[PBEsol] PtPdSi4 (space group P4/mmm, tetragonal), at 5 GPa: average volume per atom = 15.4 A^3/atom
[r2SCAN] KNaIn2I4 (space group P2/m): average volume per atom = 41.3 A^3/atom
[r2SCAN] MgScAg4 (space group F-43m): average volume per atom = 19.2 A^3/atom
[EAM (force field)] WMo (space group Fd-3m, cubic): average volume per atom = 15.9 A^3/atom
[PET-OMat-S (machine-learned potential)] Ni2CuIn3 (space group P-3m1, trigonal): average volume per atom = 16.0 A^3/atom
[r2SCAN] hexagonal close-packed iridium: average volume per atom = 14.3 A^3/atom; vs experimental value: Ir (Fm-3m): volume = 14.15 Å³/atom (diffraction)
[PET-MAD-S 1.6+D3(BJ) (machine-learned potential)] Ga2Al4P3Sb3 (space group P-4m2, tetragonal): average volume per atom = 24.2 A^3/atom
[PET-OMAD-S (machine-learned potential)] HfTaZnGa (space group I-4m2, tetragonal): average volume per atom = 16.5 A^3/atom
[HSE06] V10InGa (space group C2/m, monoclinic), -1% biaxial strain in the (100) plane: average volume per atom = 13.6 A^3/atom
[r2SCAN] SrPd2Ga (space group R-3m, rhombohedral): average volume per atom = 22.0 A^3/atom
[LDA] AgCu2Ga (space group P-6m2, hexagonal): average volume per atom = 13.2 A^3/atom
[LDA] NaSr2AsO (space group P4/mmm, tetragonal): average volume per atom = 21.5 A^3/atom
[r2SCAN] Rb2VMnF6 (space group Fm-3m, cubic): average volume per atom = 14.8 A^3/atom
[vdW-DF2] SrAu2GaSn (space group I-4m2, tetragonal) (remark: doubtful: it relaxed to a cell whose proportions differ from the given one's by over 8%): average volume per atom = 27.3 A^3/atom
[HSE06] lead telluride (space group P63/mmc, hexagonal), -0.8% uniaxial strain along [11-20]: average volume per atom = 35.1 A^3/atom; vs experimental value: unstrained PbTe (Fm-3m): volume = 33.90 Å³/atom (diffraction)
[OFR2] CaCuPN (space group P4/nmm, tetragonal): average volume per atom = 14.1 A^3/atom